Computed values

| Crystal | Space group | System | Theory | Remark | Result | experimental value |
|---|---|---|---|---|---|---|
| ordered Zr0.5Ti0.5O2 | P2/c | -2% biaxial strain in the (010) plane | DFT-LDA | - | computed band-gap energy 3.02 eV | unstrained Zr0.5Ti0.5O2 (alloy, Pbcn): band gap = 3.65 eV (diffuse reflectance at room temperature) |
| arsenic pentachloride (AsCl5) | C2/m | - | GW (G0W0 from r2SCAN) | - | computed lowest direct bandgap 3.110 eV | - |
| intermetallic CoNi4Ag3 | P4mm | - | DFT (PBEsol) | - | average volume per atom 12.8 Å^3/atom | - |
| Mn4Fe4Ni | I4/mmm | - | MACE-MPA-0 (machine-learned potential) | - | average volume per atom 11.6 Å^3/atom | - |
| bismuth ferrite (BiFeO3) | P4mm | - | B3PW91 | doubtful: the step to a band edge, which was taken from another method's bands, may not hold here | computed band-gap energy 3.56 eV | - |
| C4Se6 | P21/c | - | r2SCAN+D3(BJ) | doubtful: it relaxed to a cell whose proportions differ from the given one's by over 8% | conduction-band effective mass 1.34 mₑ | - |
| intermetallic MoCo6Ti5 | Cmmm | - | DFT (PBEsol) | - | density of states within about 0.4 eV of the Fermi energy 1.091 states/eV per atom; spin polarization near the Fermi level 5.30 %; max. atomic spin moment ms 1.101 μB | - |
| NiCu15 | P-6m2 | - | HSE12s | - | average volume per atom 12.1 Å^3/atom | - |
| Zr2VReGe2 (zirconium vanadium rhenium germanide) | P-4m2 | - | DFT (PBEsol) | - | ΔHf -0.64 eV atom⁻¹ | - |
| rhombohedral GST-427 | - | - | rev-vdW-DF2 | - | average volume per atom 29.1 Å^3/atom | - |
| SrTlAlSe4 | P4/nbm | - | DFT (PBEsol) | - | ΔHf -0.98 eV atom⁻¹ | - |
| W3TaSe8 (tungsten tantalum selenide) | P-6m2 | - | SG4 | - | computed band-gap energy 0.00 eV | - |
| Y3GaO6 (yttrium gallium oxide) | Cmc21 | +1% biaxial strain in the (001) plane | HSE06 hybrid DFT | - | conduction-band effective mass 0.45 mₑ | - |
| LaY2O4 | Cmcm | -1.5% biaxial strain in the (001) plane | HISS | doubtful: the average over energy may be far from the value at the Fermi level itself, and can even change the other way | density of states within about 0.4 eV of the Fermi energy 0.116 states/eV per atom | - |
| CuCoSe2 (copper cobalt selenide) | P-4m2 | - | HSE06 hybrid DFT | not the ground state | density of states within about 0.2 eV of the Fermi energy 0.417 states/eV per atom; spin polarization near the Fermi level 4.69 %; max. atomic spin moment ms 2.488 μB | - |
| V4Os3Co | P4/mmm | - | r2SCAN meta-GGA | - | density of states within about 0.2 eV of the Fermi energy 0.739 states/eV per atom; spin polarization near the Fermi level 60.19 %; max. atomic spin moment ms 1.453 μB | - |
| 2H-germanium carbide | - | -1.5% biaxial strain in the (0001) plane | GW (G0W0 from PBE) | - | computed band-gap energy 3.02 eV | - |
| Cu2UP2O10 | C2/m | - | HSE06 hybrid DFT | - | computed band-gap energy 3.86 eV | - |
| intermetallic La2YMn4Sn4 | Immm | at 4 GPa | HISS | not the ground state | computed band-gap energy 0.00 eV | - |
| intermetallic RuBi2 | Pnnm | - | DFT (PBEsol) | - | bulk modulus B0 107 GPa | - |
| C12H4Cl4S4 | P21/c | at 2 GPa | DD-RSH-CAM | - | computed lowest direct bandgap 4.253 eV | - |
| intermetallic Ti5Mo4Ru | P4/mmm | - | HISS | - | density of states within about 0.2 eV of the Fermi energy 1.094 states/eV per atom | - |
| ordered Cd0.25Zn0.5Hg0.25Se0.75Te0.25 | Cc | - | DFT (PBEsol) | - | average volume per atom 26.8 Å^3/atom | - |
| ordered In0.2Al0.8Sb | Imm2 | - | evGW0@r2SCAN | - | computed lowest direct bandgap 1.689 eV | - |